V4Ta in R-3m / GGA-PBEsol / calculated band-gap energy 0.0 eV
AlAgTa in I4mm / HSE03 / calculated band-gap energy 0.0 eV
Li₃PTeSe₃ in Cm, ε_biax = +1.5% in the (100) plane, all other strains zero / HSE / calculated band-gap energy 2.5 eV
wurtzite AlAs in P6₃mc, -2.4% strain applied along the [0001] axis / GW (G0W0@HSE06) / calculated band-gap energy 2.5 eV; vs experiment: unstrained AlAs (F-43m): band gap 2.16 eV
Hg₂Zn₂Se₂STe in Pm / HSE / calculated band-gap energy 0.7 eV
RbHCl₂ in I4/mcm / DD-r²SCANH / calculated band-gap energy 8.9 eV
Ag₂LaGeSi in I4mm, -1.2% isotropic strain within the (001) plane / HSE / calculated band-gap energy 0.0 eV
FeB in P6̄m2, ε_biax = +2.25% in the (112̄0) plane, all other strains zero / HSE / calculated band-gap energy 0.0 eV; vs experiment: unstrained FeB (Pnma): band gap 0 eV (a metal, no gap)
Au₃Ta in P4/mmm / mBEEF / calculated band-gap energy 0.0 eV
TaAs₂ in P6₂22 / DFT-LDA / calculated band-gap energy 0.0 eV
Ga₂IrRuLu in I4̄m2, same cell size and shape as LaRuIrGa₂ / PBEsol+SOC / calculated band-gap energy 0.0 eV
BaHSI in P6₃mc / WC / calculated band-gap energy 4.0 eV
Zn₂SO in Pm / PBEsol+D3 / calculated band-gap energy 1.2 eV; vs experiment: ZnO0.5S0.5 (alloy): band gap 2.6 eV (film)
AlHf₂ in P6̄2m / SOGGA / calculated band-gap energy 0.0 eV
Pt₃Nb in I4/mmm / GGA-PBEsol / calculated band-gap energy 0.0 eV
Y₂Ge₂O₇ in C2/m, ε_biax = +2% in the (001) plane, all other strains zero / DFT-LDA / calculated band-gap energy 4.0 eV